First-principles data

| Formula | Space group | Case | Functional | Remark | Result | observed |
|---|---|---|---|---|---|---|
| β-cobalt metal | - | - | DFT-PBE | - | density of states within about 0.2 eV of the Fermi level 1.192 states/eV per atom; mean Fermi velocity 3.679 10⁵ m/s; spin polarisation near the Fermi level -74.43 %; shear modulus (Hill average) 98.69 GPa; Young's modulus (Hill average) 255.0 GPa; elastic constant C11 282.4 GPa | Young's modulus 199.7 GPa (β (fcc), 298 K), C11 225 GPa (298 K); Co (ε, hcp, P63/mmc): shear modulus 77.3 GPa |
| CoNiSi4 | C2/m | -3% biaxial strain in the (010) plane | PET-OMAD-S (machine-learned potential) | - | volume 12.2 Å³ per atom | - |
| zirconium(IV) silicate | P21, monoclinic | - | rigid-ion Morse (force field) | - | volume 10.2 Å³ per atom | ZrSiO4 (I41/amd): volume 10.94 Å³/atom (diffraction) |
| HfZr2O6 | C2, monoclinic | -3% uniaxial strain parallel to [001] | DFT-PBE | - | lattice constant a 10.89 Å; lattice constant b 6.292 Å; lattice constant c 6.616 Å; density 3.347 g/cm³; mean distance to the nearest neighbour 1.958 Å; shortest distance from O to its first shell of neighbours 1.957 Å | - |
| RhNi2Cu2Al5 | Cm, monoclinic | - | PET-OMat-S (machine-learned potential) | - | volume 13.8 Å³ per atom | - |
| Ti3SiSe8 | C2/m, monoclinic | - | GFN1-xTB (tight binding) | - | volume 18.9 Å³ per atom | - |
| CuCrO2 | C2/m | +1.6% uniaxial strain along [001] | PET-OMat-S (machine-learned potential) | doubtful | energy relative to the unstrained cell 1.277 meV/atom; uniaxial stress, positive in tension 2.779 GPa | - |
| CoCuAl2 | P4/mmm | +3% uniaxial strain along [001] | DFT-PBE | - | volume 12.6 Å³ per atom | - |
| hexagonal zinc monoselenide | - | - | PET-OMAD-S+D3(BJ) (machine-learned potential) | - | volume 21.7 Å³ per atom | volume 22.39 Å³/atom (diffraction) |
| epsilon-silver vanadium oxide | C2/m, monoclinic | - | WC | - | calculated smallest direct gap 0.878 eV | - |
| chalcopyrite magnesium silicon diphosphide | I-42d, tetragonal | - | WC | - | calculated band gap 1.15 eV | band gap 2.34 eV (chalcopyrite, UV-vis-NIR transmittance) |
| CuCo2InO4 | C2/m, monoclinic | - | PET-OMat-S (machine-learned potential) | - | volume 11.0 Å³ per atom | - |